Calculated properties

With PET-OMAD-S (machine-learned potential), we obtain for potassium hexachlorotantalate(IV) (Fm-3m, No. 225) (at 2 GPa) an average volume per atom of 23.8 Å³ per atom. In experiments on K2TaCl6 (Fm-3m) at ambient pressure, the volume is 27.72 Å³/atom (293 K, diffraction). With r2SCAN, we obtain for 21R-zinc sulfide (R3m, No. 160) (R3m configuration 1 prior to optimization) an average volume per atom of 19.6 Å³ per atom. Experiment gives ZnS (16-layer polytype, P63mc) a volume of 19.78 Å³/atom (diffraction). Calculations on AlAu2Gd (Pnma, No. 62) with PBE+U yield an average volume per atom of 20.5 Å³ per atom. With PBE, we obtain for ordered Hf0.25Zr0.75O2 (P1, No. 1) (uniaxially strained by +1.5% along [001]) an average volume per atom of 12.0 Å³ per atom. With PBE, we obtain for BiScPb2O6 (P4/mmm, No. 123) (at 1.5 GPa) an average volume per atom of 14.6 Å³ per atom. Calculations on TlMo3Te3 (P63/m, No. 176) (uniaxially strained by -0.8% along [0001]) with PBEsol yield an average volume per atom of 25.0 Å³ per atom. As measured, unstrained TlMo3Te3 (P63/m) has a volume of 25.20 Å³/atom (diffraction). With PET-MAD-S 1.6+D3(BJ) (machine-learned potential), we obtain for La2PbS4 (I-42d) (+1.5% uniaxial strain along [110]) an average volume per atom of 24.2 Å³ per atom. Calculations on AlB3N4 (P-6m2, No. 187) (at 2 GPa) with rev-vdW-DF2 yield an average volume per atom of 10.1 Å³ per atom.